First-principles data

monoclinic Sr2ZnAsN (space group #11) | r2SCAN+rVV10 | volume 22 Å³ per atom
rhombohedral NiGeF6 (space group #148) | r²SCAN | volume 11 Å³ per atom
CuAlSnS4 (space group Imma) | r2SCAN+rVV10 | volume 19 Å³ per atom
tetragonal ordered Cd0.5Zn0.5Se (space group #115) | r²SCAN | volume 26 Å³ per atom
monoclinic LaPtAu2 (space group #15) | r²SCAN | volume 22 Å³ per atom
trigonal KAsTeO6 (space group #163), non-spin-polarized | r²SCAN | volume 15 Å³ per atom
trigonal CaIr2P2 (space group #154) | r2SCAN+rVV10 | volume 18 Å³ per atom; vs experimental value: volume 17.74 Å³/atom (diffraction)
Ag2ZnBr2Cl2 (space group Pmn21) | r2SCAN+rVV10 | volume 26 Å³ per atom
trigonal CsPbLaF6 (space group #143) | PBE0 | volume 17 Å³ per atom
rhombohedral MgIrF6 (space group #148) | r²SCAN | volume 12 Å³ per atom
orthorhombic NiPtSi2 (space group #26) | r²SCAN | volume 13 Å³ per atom
rhombohedral MnTiO3 (space group #161) | r2SCAN+U | volume 11 Å³ per atom; vs experimental value: MnTiO3 (R-3): volume 10.89 Å³/atom (diffraction)
orthorhombic K2CuF4 (space group #64) | r2SCAN+U | volume 15 Å³ per atom; vs experimental value: volume 15.85 Å³/atom (diffraction)
AgAl3As2Te2 (space group P-4m2) | HSEsol | volume 26 Å³ per atom
orthorhombic HfZr2N4 (space group #62) | r²SCAN | volume 12 Å³ per atom
monoclinic Fe2O(SO4)2 (space group #12) | r2SCAN+U | volume 12 Å³ per atom